Simulation summary

1. CdZn4SeTe4 (Imm2): Stillinger-Weber (force field) cell volume per atom 28.2 Å3/atom
2. HfSSe₅SnTi (Cm): r²SCAN+D3(BJ) cell volume per atom 24.3 Å3/atom
3. GaInSSe (Pmn2₁): r²SCAN (remark: doubtful: it relaxed to a cell whose proportions differ from the given one's by over 8%) cell volume per atom 25.0 Å3/atom
4. Al₂As₃Ga₄P₃ (C2): LDA cell volume per atom 21.2 Å3/atom
5. Ba₃O₃S₂Si (R3m): GGA-PBEsol cell volume per atom 23.1 Å3/atom
6. Au₂InO₄Sb (P2/m): r²SCAN cell volume per atom 15.9 Å3/atom
7. Ag₂Ga₄Sc₃ (C2/m): GGA-PBEsol cell volume per atom 17.7 Å3/atom
8. AgCu₃Ge₂Se₈Zn₂ (C2): r²SCAN cell volume per atom 22.5 Å3/atom
9. As₂Sn₂Sr (R3̄m): r²SCAN cell volume per atom 28.0 Å3/atom; vs measured: volume = 27.27 Å³/atom (diffraction)
10. Ir4Sn3Pb (Imm2): MACE-MPA-0 (machine-learned potential) cell volume per atom 20.4 Å3/atom
11. FeCoPt (Cmcm): r²SCAN cell volume per atom 12.9 Å3/atom
12. HgSeTe₄Zn₄ (P1): r²SCAN cell volume per atom 28.6 Å3/atom
13. Si₂Ti₂V (P4/mbm): PET-MAD-S 1.6 (machine-learned potential) cell volume per atom 14.5 Å3/atom
14. AuBaSn₃ (I4mm): PET-MAD-S 1.6 (machine-learned potential) cell volume per atom 28.7 Å3/atom; vs measured: volume = 27.75 Å³/atom (293 K, diffraction)
15. BaBr₅PSr₃ (Imm2): HSE cell volume per atom 35.7 Å3/atom
16. AgCd₂F₁₂KLa₂ (P6̄): HSE cell volume per atom 14.1 Å3/atom
17. AlGa₂P₂Sb (Imm2): PET-MAD-S 1.6 (machine-learned potential) cell volume per atom 22.9 Å3/atom
18. SnTa₈ (I4/mmm): MACE-MPA-0 (machine-learned potential) cell volume per atom 18.7 Å3/atom
19. Be₆NiZn (R3̄m): r²SCAN cell volume per atom 8.9 Å3/atom
20. AlCd₂Ga₆Pd₆ (R3̄): GGA-PBEsol cell volume per atom 16.8 Å3/atom
21. AsLaPdRhSb (P4/nmm): SevenNet-0 (machine-learned potential) cell volume per atom 21.2 Å3/atom
22. NaO (sodium peroxide) (P4₂/mnm): HSE cell volume per atom 15.2 Å3/atom; vs measured: NaO (P-62m): volume = 12.48 Å³/atom (diffraction)
23. Nb₄Pt (Fmmm): SevenNet-l3i5 (machine-learned potential) cell volume per atom 17.8 Å3/atom
24. Ge₃PbSSe₃ (Cm): GGA-PBEsol cell volume per atom 22.9 Å3/atom